* bismuth oxysulfide (space group Pnnm), at 16 GPa: AM05 average volume per atom 15.3 Å³/atom
* CdZn4S3Te2 (space group Imm2): TPSS (remark: doubtful: it includes the strain energy of another functional's geometry) ΔH_f -0.56 eV/atom
* Ir2Ni (space group P-3m1), -1% uniaxial strain along [11-20]: DFT-LDA net magnetization 0.00 μB/atom
* silica (space group I-4): HSE06 hybrid DFT calculated smallest valence-to-conduction band gap at the same k-point 7.575 eV; vs measured: SiO2 (P42/mnm): optical gap = 8.75 eV (single crystal, 290 K, optical absorption threshold)
* GeCrTe3 (space group R-3): r2SCAN meta-GGA net magnetization 0.60 μB/atom; vs measured: saturation moment per atom = 0.6 μB (layered van der Waals honeycomb, single crystal, 2 K, isothermal magnetization)
* Mg2BiAsP2 (space group P1): HSE06 hybrid DFT volumetric mass density 4.458 g/cm^3, ⟨d_NN⟩ 2.429 angstrom, lattice parameter a 4.598 angstrom, cell length b 6.093 angstrom, unit-cell edge length c 6.107 angstrom, mean interatomic distance between phosphorus and its 2 nearest neighbouring atoms 2.334 angstrom
* Cs2Li4PSb (space group Pmm2): r2SCAN+D4 calculated smallest valence-to-conduction band gap at the same k-point 1.069 eV
* TlCdFI2 (space group P21/m): vdW-DF3-opt1 calculated smallest valence-to-conduction band gap at the same k-point 2.312 eV